Compound, Space group, Case, Functional, Remark, Net moment [μB/atom], experiment
D019 Fe3Ge, P63/mmc, -, PBEsol, -, 1.55, saturation moment per atom = 1.65 μB (ε (hexagonal))
ordered TiMnIrGa0.5Al0.5, P-4m2, -, HSE06, -, 0.25, -
Ca5MgIr2O12, P1, -, r2SCAN, -, 0.30, -
Fe14AlSn, Cmmm, -, HSE06, -, 2.49, -
La3Co7Pd2, R-3m, -, PBEsol, -, 0.59, -
uranium monoarsenide (UAs), Fm-3m, -, LDA, -, 0.91, -
Cs2MoF6, P-3m1, -, HSE06, -, 0.22, -
MgMnO3, Cmcm, -, B3LYP, not the ground state, 0.60, -
CrPd6In, P4/mmm, +0.5% strain applied along the [100] axis, PBEsol, -, 0.00, -
VMoPd10, C2/m, -, r2SCAN, -, 0.10, -
Fe3Ni7, C2/m, +4.5% isotropic strain within the (001) plane, HSE06, -, 1.56, "unstrained Fe0.3Ni0.7 (alloy, Fm-3m): saturation moment per atom = 1.26 μB (magnetisation)"
Rb2NiCl5, I4mm, -, HSE06, -, 0.12, -
RbErS2, R-3m, -, PBEsol+SOC, -, 0.72, -
MnAt2, C2/m, -, HSE06+D3(BJ), -, 0.00, -
Ni5Si, Cmmm, "(001) biaxial strain, ε∥ = +1.6%, ε⊥ = 0", PBEsol, -, 0.13, -
FeCo2PtN, P4/mmm, -2% isotropic strain within the (001) plane, TPSS, -, 0.52, -
FeIn, P6/mmm, spins parallel, r²SCAN+SOC, -, 1.16, -
Ca3HfCrO7, I4mm, -, r2SCAN, -, 0.17, -
Sr3HfTiMnO9, P3m1, fixed Ba3HfTiMnO9 cell, mTASK, -, 0.20, -
Ti3VO8, Immm, -0.75% isotropic strain within the (100) plane, r2SCAN, -, 0.08, -
Fe4IrMnSi2, P-4m2, -, HSE06, -, 1.61, -
H4MnO2Cl2, C2/m, -1.5% strain applied along the [001] axis, LDA+U, not the ground state, 0.56, -
KFeO6I, P312, 5 GPa, vdW-DF-C09, -, 0.22, -
Zn2CrS4, P1, -, HSE06, not the ground state, 0.14, -
Fe2CoNi, P4/mmm, -4.5% biaxial strain in the (110) plane, LDA (VWN), -, 1.84, -
CaFeSb2, P4/nmm, at 3 GPa, MS-B86bl, -, 0.00, -
Cu2CoGaSe4, I-42m, -, r2SCAN, -, 0.29, -
CoPd, Pmma, +1.5% isotropic strain within the (001) plane, PBEsol, -, 1.12, unstrained CoPd (phase not stated): saturation moment per atom = 1.16 μB
Co3Pt5, P4/mmm, -, r2SCAN, -, 1.00, -
Hf3CrN4, R-3m, -, PBEsol, -, 0.23, -
Ru2CoNi2Al3, R3m, +1% uniaxial strain along [1-100], r2SCAN, -, 0.36, -
Ti2Cu3Al, Cmmm, -, PBEsol, -, 0.21, -